formula & symmetry & system & functional & remark & result & experimental value \\
\hline
Pd15CuIn4 & P4/mmm & neutral N interstitial, 40-atom cell & OFR2 & - & density of states within about 0.4 eV of the Fermi energy 0.757 states/eV per atom & - \\
RhIr$_{2}$Cr & I$\bar{4}$m2 & neutral missing iridium atom (site 1 of 2), supercell size: 32 atoms, reference: pure elements & MACE-MPA-0 (machine-learned potential) & - & defect formation enthalpy ΔH$_{f}$ 2.12 eV & - \\
Au$_{2}$Mg$_{2}$Ca & P4/mmm & neutral gold-on-calcium antisite, 30-atom supercell & r2SCAN+SOC & doubtful: the cell's symmetry or starting geometry may have kept it from a lower structure & density of states within about 0.4 eV of the Fermi energy 0.399 states/eV per atom & - \\
BiSb$_{3}$Se$_{6}$ & P2$_{1}$/m & - & MACE-MPA-0 (machine-learned potential) & without LO-TO splitting & ω$_{max}$(Γ) 201 cm⁻¹ & - \\
Ni$_{6}$Sc$_{2}$B & Fm$\bar{3}$m & - & DFT (r2SCAN) & - & volume per atom 11.8 Å³ per atom & - \\
B2 TlLa & - & - & PET-OMAD-S (machine-learned potential) & - & volume per atom 29.8 Å³ per atom & volume = 30.49 Å³/atom (diffraction) \\
Cd$_{3}$ZnCa$_{3}$ & Imm2 & - & DFT (PBEsol) & - & B$_{0}$ 35 GPa & - \\
Sn$_{2}$Pb$_{3}$Se$_{2}$Te$_{3}$ & R3m & - & hybrid DFT (HSE06) & - & volume per atom 31.5 Å³ per atom & - \\
ZrTiSe4 & C2/m & sheet, 1 layer & mBEEF & - & calculated minimum direct band gap 0.310 eV & - \\
BaPdAlSi2 & I-4m2 & - & PET-OMAD-S (machine-learned potential) & - & lowest q = 0 optical phonon frequency ν$_{opt}$ (minus sign if imaginary) 53.41 cm⁻¹ & - \\
In$_{3}$Au$_{3}$Pd$_{2}$ & P31m & neutral palladium-on-indium antisite, supercell size: 24 atoms, reference: pure elements & PET-OMat-S (machine-learned potential) & - & defect formation enthalpy ΔH$_{f}$ 0.48 eV & - \\
Al$_{8}$Pt$_{2}$RhIr$_{5}$ & Fmmm & - & PET-OMat-S (machine-learned potential) & - & E$_{form}$ -0.95 eV atom⁻¹ & - \\
InZn$_{2}$Y$_{2}$ & P4/mbm & lanthanum dopant on an yttrium site, substitution level 1/12 & DFT (PBEsol) & - & energy of substitution 0.34 eV & - \\
Al$_{2}$InNi$_{3}$ (110) surface & P4/mmm & 8.3 Å thick film & DFT (r2SCAN) & - & surface energy per unit area 1.45 J/m^2 & - \\
ZnIrMg$_{4}$ & I4/m & rhodium dopant on an iridium site, substitution level 1/10 & optB88-vdW & doubtful: it includes the strain energy of another functional's geometry & energy of substitution 0.25 eV & - \\
uranium nitride chloride (100) surface & P4/nmm & 11.4 Å thick film & DFT (r2SCAN) & doubtful & electron work function 3.29 eV & - \\